DFT results

K2ClBr (11-20) surface (R-3m, No. 166), 6.8 Å film by DFT (PBE) (remark: doubtful: it includes the strain energy of another functional's geometry) -> surface energy 0.2 J/m²
tetragonal AgGaS2 (1 1 0) surface, 6.1 Å film by DFT (LDA) (remark: doubtful: it includes the strain energy of another functional's geometry) -> surface energy 0.6 J/m²
CdTiBr6, two-dimensional structure by DFT (r2SCAN) -> electron affinity 5.6 eV
InScSe3 (11-20) surface (P6_3/mmc, No. 194), 4.3 Å film by DFT (PBE) -> ionization potential 5.7 eV
LiGe (I4_1/amd, No. 141) by DFT (PBEsol) -> energy of formation -0.3 eV per atom
NbW3C4 (1 0 0) surface (Imm2, No. 44), 7.4 Å film by DFT (PBE) -> work function 4.4 eV
HfSnO4 (Cmmm), under +3% of biaxial strain in the (001) plane ({001} on the underlying tetragonal axes) by r²SCANh -> calculated widest gap near the Fermi level 3.589 eV, calculated gap between filled and empty levels 3.589 eV
PbSnSeTe (11-20) surface (R3m, No. 160), 6.6 Å film by DFT (PBEsol) -> surface energy 0.5 J/m²
HfZr2CN2 (P3m1, No. 156), neutral Hf-on-Zr antisite defect (next to 3 C and 3 N), 24-atom cell by DFT (r2SCAN) -> mean outward shift of the defect site's first shell of neighbours -0.027 Å, largest shift of a host atom 0.036 Å
CdHgSe2 (P3m1), (11-20) surface, 4.4 Å film by hybrid DFT (HSE06) -> ionization potential 6.3 eV
LaPt4In (F-43m, No. 216), neutral Pt monovacancy, 24-atom cell by DFT (PBEsol) -> mean outward shift of the defect site's first shell of neighbours -0.018 Å, largest shift of a host atom 0.295 Å
hafnon (HfSiO4) by SevenNet-0+D3(BJ) (machine-learned potential) -> volume 11 Å³ per atom [observed: volume 10.73 Å³/atom (diffraction)]
FeB-type ThSi by r²SCAN+SOC -> density of states within about 0.4 eV of the Fermi level 0.643 states/eV per atom
Sn2Si3C4Ge (Cm), neutral C vacancy (site 2 of 4), 30-atom cell by DFT (PBEsol) -> density of states within about 0.4 eV of the Fermi level 0.239 states/eV per atom
SrCaTi2O6 (1 0 0) surface (I-42m, No. 121), 8.2 Å film by rigid-ion Morse (force field) -> surface energy 1.6 J/m²
HfTiSi2 (Pmn21), (100) surface, 3.7 Å film by vdW-DF-cx -> density of states within about 0.2 eV of the Fermi level 0.700 states/eV per atom